- W3MoSi8 (Cmmm), (010) surface, 11.8 Å film: DFT (LDA) density of states within about 0.2 eV of the Fermi energy 0.503 states/eV per atom
- WRuO5 (Amm2), (010) face, t_film = 9.8 Å: CHGNet 0.3.0 (machine-learned potential) surface energy 0.47 J m-2
- Al3As2Sb (Imm2), (100) surface, 6.2 Å film: HSE06@PBE calculated minimum direct band gap 0.956 eV
- β-TaNO (P21/c), (010) face, t_film = 5.0 Å: HSE06@PBE calculated minimum direct band gap 1.728 eV; vs experiment: bulk TaNO (P21/c): smallest direct gap 2.67 eV (powder, optical)
- HgZn2Sn3P6 (P-4m2), neutral Hg-on-Zn antisite, 24-atom cell, from the pure elements: DFT-PBE defect formation energy 1.04 eV
- Ag2F (P-3m1), (10-10) face, t_film = 5.0 Å: MS2 (remark: doubtful: it includes the strain energy of another functional's geometry) surface energy 0.61 J m-2
- GaBP2 (P3m1), (11-20) surface, 5.2 Å film: DFT-PBEsol EA 5.30 eV
- rhombohedral GeSe (R3m), ultrathin sheet, number of layers: 2: HSE06@PBE (remark: doubtful) VBM depth below vacuum 5.81 eV; vs experiment: GeSe (orthorhombic layered, Pnma): ionisation energy 5.48 eV (XPS)
- AgAl3 (Pm-3m), (111) face, t_film = 4.7 Å: DFT-PBE surface energy 0.68 J m-2
- MgBeO2 (P3m1), (11-20) face, t_film = 7.6 Å: DFT (LDA) calculated minimum direct band gap 3.451 eV
- PbAlY2Si2 (P-1): DFT-PBEsol atomic volume 21.3 Å^3/atom
- HfZrO4 (Pc), (010) surface, 15.0 Å film: HSE06@PBE calculated band-gap energy 5.40 eV
- TiSiC2 (P3m1): DFT-PBE ΔEf -0.16 eV per atom
- AgCo (P-6m2), (11-20) face, t_film = 5.3 Å: DFT-PBEsol density of states within about 0.2 eV of the Fermi energy 1.077 states/eV per atom, spin polarisation in the vicinity of the Fermi level -64.45 %, largest local magnetic moment (spin contribution) 1.791 μB
- HfSnS4 (Imma), (110) surface, 7.8 Å film: DFT (r2SCAN) surface energy 0.46 J m-2
- Hf3Zr2N5 (Immm), (010) surface, 4.5 Å film: DFT (LDA) calculated band-gap energy 0.00 eV
- GaAlInScO6 (R3), Al(Ga)[0], calculated in a cell of 40 atoms: hybrid DFT (HSE06) calculated widest gap in the density of states around EF 4.842 eV, calculated energy gap between occupied and unoccupied states 4.842 eV
- TiGeSi (C2/c): DFT-PBE lattice parameter along the a axis 4.934 Å, unit-cell parameter b 8.476 Å, unit-cell edge length c 4.997 Å, crystal density 5.422 g/cm³, ⟨dNN⟩ 2.590 Å, β (conventional cell) 119.4 deg
- Sn2TiZrS8, ultrathin sheet: hybrid DFT (HSE06) VBM depth below vacuum 7.12 eV
- lacunar spinel Ta4GaSe8, (001) face, t_film = 5.2 Å: DFT-PBEsol surface energy 0.46 J m-2
- SnMo3, (0001)-oriented slab, approximately 9 Å thick, with Cd on the outermost Sn sites: DFT-PBEsol ⟨dNN⟩ 2.658 Å, vertical distance between the top and bottom atoms 7.610 Å, nearest-neighbour separation between a substitutional atom and the host film 2.892 Å
- Ge2SSe (Pmc21), sheet, 2 layers: HSE06@PBE calculated minimum direct band gap 1.667 eV; vs experiment: bulk Ge2SSe (alloy, Pnma): smallest direct gap 1.38 eV (polarised absorption and photoreflectance)
- In2TeSe (R3m), ultrathin sheet, 1 layer thick: LDA (VWN) calculated band-gap energy 1.01 eV
- LiSbSe2, ultrathin sheet, at an in-plane biaxial strain of +1%: TPSS VBM depth below vacuum 4.64 eV
- CrB-type NiZr, (001) face, t_film = 12.2 Å: PW91 (remark: doubtful: it includes the strain energy of another functional's geometry) surface energy 1.86 J m-2
- Ag2Au3, (001)-oriented slab, around 7 Å thick, {110} surface in the parent cubic setting, substitutional Zn on the outermost Ag sites: DFT-PBEsol ⟨dNN⟩ 2.616 Å, vertical distance between the top and bottom atoms 5.198 Å, nearest-neighbour separation between a substitutional atom and the host film 2.599 Å
- ZnSiS3, ultrathin sheet: DFT (LDA) (remark: doubtful) work function Φ 6.41 eV
- ZrSrO3 (Imma), Hf(Zr), on 1 of 6 sublattice sites: DFT-PBE calculated widest gap in the density of states around EF 3.646 eV, calculated energy gap between occupied and unoccupied states 3.646 eV
- SnCu4P10 (R3m), Ge(P) (site 1 of 4), on 1 of 20 sublattice sites: DFT (LDA) (remark: doubtful: it includes the strain energy of another functional's geometry) ΔE_sub 1.11 eV
- half-Heusler PtTiGe, (110) face, t_film = 8.4 Å: DFT-PBEsol EA 4.25 eV
- LaYV2O8 (I-4m2), (100) surface, 10.9 Å film: DFT-PBEsol ⟨dNN⟩ 1.809 Å, vertical distance between the film's topmost and bottommost nuclei 9.826 Å, minimum distance between any two atoms 1.655 Å
- NiPS3 (C2/m): PBE+D3(BJ) (remark: not the ground state; doubtful: the smearing may have much effect on the result) net magnetic moment μ 0.39 μB per atom